Computed values

[PBE] TaNbCN [P3m1], under an applied pressure of 7.5 GPa: volume = 10.6 Å3/atom
[GFN1-xTB (tight binding)] Ga3In2P5 [R3m]: volume = 23.7 Å3/atom
[AM05] half-Heusler MgCuSb [F-43m], +1.5% biaxial strain parallel to (001): volume = 20.3 Å3/atom [measured: unstrained MgCuSb (F-43m): volume 19.55 Å³/atom (diffraction)]
[r2SCAN] Li2CuSb [F-43m]: volume = 15.7 Å3/atom